Calculated properties

| Formula | Symmetry | Case | measured | Functional | Remark | Ionization potential [eV] |
|---|---|---|---|---|---|---|
| CdSO4 | Cmcm | (110) surface, ending in O over S and 2 O, from the bulk band edges | - | DFT (r2SCAN) | - | 9.90 |
| Mg2NiTa2O8 | #15 | (100) face, Mg termination above O, from the bulk band edges | - | hybrid DFT (HSE06) | - | 6.55 |
| LiSr2Al(CN2)4 | #15 | (110) face, N termination above LiSrC, from the bulk band edges | - | DFT (r2SCAN) | - | 5.10 |
| Zn2HfO4 | C2/m | (201) surface, ending in O over Zn, from the bulk band edges | - | DFT (r2SCAN) | - | 6.55 |
| La11Mn3C18 | #148 | (0001) face, La termination above La9Mn3C18, from the bulk band edges | - | DFT (r2SCAN) | - | 2.77 |
| Y2AlF9 | #164 | (0001) face, half a plane of F termination above Y, from the bulk band edges | - | hybrid DFT (HSE06) | - | 12.05 |
| AuP10 | #2 | (-111) face, Au2P termination above 2 P, from the bulk band edges | - | r²SCAN+rVV10 | - | 4.92 |
| C6H4Cl2CuN2S | #11 | (010) face, Cl termination above Cu, from the bulk band edges | - | r²SCAN+rVV10 | - | 6.84 |
| Mg4TiN4 | #2 | (10-1) face, Mg termination above N, Mg, N, Mg and MgN, from the bulk band edges | - | DFT (r2SCAN) | - | 4.33 |
| AgAlSe2 (silver aluminum selenide) | #166 | (01-15) face, half a plane of Ag termination above Se, from the bulk band edges | - | DFT (r2SCAN) | - | 5.91 |
| α-strontium pyrovanadate | #2 | (001) face, O termination above O and SrO2, from the bulk band edges | - | hybrid DFT (HSE06) | - | 7.71 |
| B1 magnesium selenide | - | (210) face, MgSe termination above MgSe, from the bulk band edges | - | DFT (r2SCAN) | - | 5.50 |
| PdSe2O5 | C2/c | (110) surface, ending in SeO over 2 O, from the bulk band edges | - | r²SCAN+rVV10 | - | 5.23 |
| NaNb3O8 (sodium triniobate) | #72 | (110) face, O termination above O and 2 O, from the bulk band edges | - | hybrid DFT (HSE06) | - | 9.19 |
| NbS2F2 | P-1 | (001) surface, ending in S over SF2, from the bulk band edges | - | r²SCAN+rVV10 | - | 5.63 |
| Mg(H2SO4)2(HSO4)2 | #14 | (010) face, 2 H (out of H2O) termination above O (out of H2O) and O, from the bulk band edges | - | r²SCAN+rVV10 | - | 8.41 |
| C16H10N4O8Zn2 | #14 | (10-1) face, 2 O (out of H2O4) termination above half a plane of C, H2O2 (out of H2O4) and CN, from the bulk band edges | - | r²SCAN+rVV10 | - | 6.36 |
| Ta4Rh5Sb5 | I-4 | (110) surface, ending in Sb over Rh, from the bulk band edges | - | DFT (r2SCAN) | - | 4.96 |
| YGaF6 | #225 | (100) face, F termination above YGaF4, from the bulk band edges | - | hybrid DFT (HSE06) | - | 11.82 |
| YBiO4 | #13 | (001) face, O termination above O and YBi, from the bulk band edges | - | DFT (r2SCAN) | - | 7.10 |
| MoO(SO4) | #2 | (01-1) face, S termination above O, from the bulk band edges | - | r²SCAN+U | - | 5.99 |
| BiS2 (bismuth disulfide) | #12 | (001) face, S termination above Bi, S and S, from the bulk band edges | - | hybrid DFT (HSE06) | - | 5.47 |
| Sr2Cu2S3 | #12 | (310) face, Cu termination above Sr, from the bulk band edges | - | DFT (r2SCAN) | - | 3.81 |
| Mg2RuH6 | #225 | (110) face, half a plane of H termination above Mg2RuH2, from the bulk band edges | - | DFT (r2SCAN) | - | 6.41 |
| WS2 (tungsten disulfide) | #187 | (0001) face, S termination above W, S, S, W, S and S, from the bulk band edges | WS2 (R3m): ionisation energy = 5.74 eV (film, 1 layer) | r²SCAN+rVV10 | - | 5.34 |
| Sr3V2H2O5 | Immm | (103) surface, ending in H over Sr and VO, from the bulk band edges | - | DFT (r2SCAN) | - | 3.43 |
| FeAl2F9 | P-3m1 | (01-11) surface, ending in half a plane of F over FeAl2F6, from the bulk band edges | - | hybrid DFT (HSE06) | - | 12.40 |
| Ba2V3O9 | P21 | (001) surface, ending in O over BaO, from the bulk band edges | - | hybrid DFT (HSE06) | - | 6.22 |
| ordered AgInTe0.5Se1.5 | #5 | (110) face, Ag termination above Se, from the bulk band edges | - | hybrid DFT (HSE06) | - | 5.63 |
| LiGaBr4 (lithium tetrabromogallate) | #14 | (001) face, Br termination above Br and Li, from the bulk band edges | - | r²SCAN+rVV10 | - | 7.39 |
| Dy3InS6 | #58 | (110) face, S (out of In2S4) termination above S, from the bulk band edges | - | DFT (r2SCAN) | 4f levels left out | 6.00 |
| zinc-blende BeSe | F-43m | (110) surface, ending in BeSe over BeSe, from the bulk band edges | - | DFT (r2SCAN) | - | 6.18 |